First-principles data

| crystal | symmetry | functional | remark | result | experimental value |
|---|---|---|---|---|---|
| LaScAs₂O₈ | I4̄m2, tetragonal | DFT-PBE | - | relative permittivity ε_r (electronic contribution, averaged over directions) 3.938; n_avg (long-wavelength limit, mean over directions) 1.984; Δn (n_e − n_o) 0.169 | - |
| BaSrTi₂O₆ | Fm3̄m, cubic | DFT-PBE | - | relative permittivity ε_r (electronic contribution, averaged over directions) 6.562; n_avg (long-wavelength limit, mean over directions) 2.562; Δn (n_e − n_o) 0.000 | Ba0.5Sr0.5TiO3 (alloy, Pm-3m): electronic permittivity = 5.37 (298 K, square of refractive index, film deposited at 0% OMR, refractive index squared), refractive index = 2.45 (film, at 470 nm, 298 K) |
| MgCd₂ZnS₄ | Pm, monoclinic | r²SCAN+D4 | - | relative permittivity ε_r (electronic contribution, averaged over directions) 4.935; n_avg (long-wavelength limit, mean over directions) 2.221 | - |
| NaBiZrTiO₆ | Cm, monoclinic | DFT-PBE | - | relative permittivity ε_r (electronic contribution, averaged over directions) 4.232; n_avg (long-wavelength limit, mean over directions) 2.057 | - |
| ScAlN₂ | C2/m, monoclinic | DFT-PBE | - | relative permittivity ε_r (electronic contribution, averaged over directions) 8.071; n_avg (long-wavelength limit, mean over directions) 2.841 | - |
| Sr₂HfZrO₆ | P4/mbm, tetragonal | DFT-PBEsol | - | relative permittivity ε_r (electronic contribution, averaged over directions) 4.563 | - |
| beta-Ge3N4 | P63/m | DFT-PBE | - | relative permittivity ε_r (electronic contribution, averaged over directions) 5.259; n_avg (long-wavelength limit, mean over directions) 2.293 | Ge3N4 (Fd-3m): refractive index = 2.4 (Brillouin scattering combined with laser ultrasonics) |
| Al₃As₂P | Cmc2₁, orthorhombic | DFT-PBE | - | relative permittivity ε_r (electronic contribution, averaged over directions) 9.043 | - |
| Cu₃AgI₄ | P4̄3m, cubic | DFT-PBEsol | doubtful | relative permittivity ε_r (electronic contribution, averaged over directions) 6.455; n_avg (long-wavelength limit, mean over directions) 2.541 | - |
| Na₂BaMgP₂O₈ | P3̄, trigonal | DFT-PBE | - | relative permittivity ε_r (electronic contribution, averaged over directions) 2.790; n_avg (long-wavelength limit, mean over directions) 1.670; Δn (n_e − n_o) -0.008 | - |
| In₃Al₂GaN₆ | P31m, trigonal | DFT (LDA) | doubtful | relative permittivity ε_r (electronic contribution, averaged over directions) 6.517; n_avg (long-wavelength limit, mean over directions) 2.553 | - |
| rhombohedral SbI₃ | R3̄, rhombohedral | PBE+D3(BJ) | - | relative permittivity ε_r (electronic contribution, averaged over directions) 7.599; n_avg (long-wavelength limit, mean over directions) 2.757 | electronic permittivity = 5.3 (in the basal plane), refractive index = 2.78 (at 589 nm, 298 K) |
| antifluorite Li₂Se | - | DFT-PBE | - | relative permittivity ε_r (electronic contribution, averaged over directions) 4.316; n_avg (long-wavelength limit, mean over directions) 2.078; Δn (n_e − n_o) 0.000 | - |
| CaPbZrTiO6 | Pm | DFT-PBEsol | - | relative permittivity ε_r (electronic contribution, averaged over directions) 5.475 | - |
| ZnAlInSe₄ | I4̄, tetragonal | DFT-PBE | - | relative permittivity ε_r (electronic contribution, averaged over directions) 7.118; n_avg (long-wavelength limit, mean over directions) 2.668 | - |
| CsRb3K2Br6 | Cmmm | DFT-PBE | - | relative permittivity ε_r (electronic contribution, averaged over directions) 2.836; n_avg (long-wavelength limit, mean over directions) 1.684 | - |
| InGaAl2O6 | R3 | DFT-PBEsol | - | relative permittivity ε_r (electronic contribution, averaged over directions) 3.952; n_avg (long-wavelength limit, mean over directions) 1.988; Δn (n_e − n_o) -0.045 | - |
| Li₄Mg₄As₃P | P4̄3m, cubic | DFT-PBEsol | doubtful | relative permittivity ε_r (electronic contribution, averaged over directions) 7.678; n_avg (long-wavelength limit, mean over directions) 2.771 | - |
| CeSnO₄ | I4₁/amd, tetragonal | DFT-PBE | - | relative permittivity ε_r (electronic contribution, averaged over directions) 6.226 | - |
| Mg₂Cd₂Se₃S | Cm, monoclinic | DFT-PBEsol | - | relative permittivity ε_r (electronic contribution, averaged over directions) 5.709; n_avg (long-wavelength limit, mean over directions) 2.389 | - |
| WS₂ | Cm, monoclinic | PBE+D3(BJ) | doubtful | relative permittivity ε_r (electronic contribution, averaged over directions) 11.79; n_avg (long-wavelength limit, mean over directions) 3.434 | WS2 (3R, R3m): electronic permittivity = 6.8 (along c, from reflectance at 0.83 um, at liquid-nitrogen temperature); WS2 (layered, uniaxial, P63/mmc): refractive index = 2.44 (at 1550 nm, along c, spectroscopic ellipsometry) |
| NaLiN2O6 | R-3 | DFT-PBE | - | relative permittivity ε_r (electronic contribution, averaged over directions) 2.401; n_avg (long-wavelength limit, mean over directions) 1.549; Δn (n_e − n_o) -0.253 | - |
| Li₄ICl₃ | Pm3̄m, cubic | DFT-PBE | - | relative permittivity ε_r (electronic contribution, averaged over directions) 3.211; n_avg (long-wavelength limit, mean over directions) 1.792; Δn (n_e − n_o) 0.000 | - |
| alpha-CsCl | Pm-3m | DFT-PBEsol | - | relative permittivity ε_r (electronic contribution, averaged over directions) 2.978; n_avg (long-wavelength limit, mean over directions) 1.726; Δn (n_e − n_o) 0.000 | electronic permittivity = 2.62, refractive index = 1.6418 (at 589 nm) |
| AlAs | - | DFT-PBE | - | relative permittivity ε_r (electronic contribution, averaged over directions) 9.560 | electronic permittivity = 8.16 (300 K) |
| Sr₂ZrTiO₆ | P4mm, tetragonal | DFT-PBEsol | - | relative permittivity ε_r (electronic contribution, averaged over directions) 5.023; n_avg (long-wavelength limit, mean over directions) 2.241; Δn (n_e − n_o) -0.081 | - |
| MgCdZn2O4 | Pm | DFT-PBE | doubtful | relative permittivity ε_r (electronic contribution, averaged over directions) 5.330 | - |
| alpha-BeI2 | Ibam | PBE+D3(BJ) | - | relative permittivity ε_r (electronic contribution, averaged over directions) 3.936; n_avg (long-wavelength limit, mean over directions) 1.984 | refractive index = 1.954 (orthorhombic, at 589 nm, middle principal value) |
| CuAg₃Br₄ | P4̄3m, cubic | r²SCAN+D4 | doubtful | relative permittivity ε_r (electronic contribution, averaged over directions) 4.506; n_avg (long-wavelength limit, mean over directions) 2.123 | - |
| pseudocubic CdIn₂Se₄ | - | DFT-PBEsol | doubtful | relative permittivity ε_r (electronic contribution, averaged over directions) 8.173; n_avg (long-wavelength limit, mean over directions) 2.859 | - |
| ScGaAl2N4 | Pmm2 | DFT-PBEsol | - | relative permittivity ε_r (electronic contribution, averaged over directions) 7.311 | - |
| Li₂BrCl | P4/mmm, tetragonal | DFT-PBEsol | - | relative permittivity ε_r (electronic contribution, averaged over directions) 3.316; n_avg (long-wavelength limit, mean over directions) 1.821; Δn (n_e − n_o) -0.008 | - |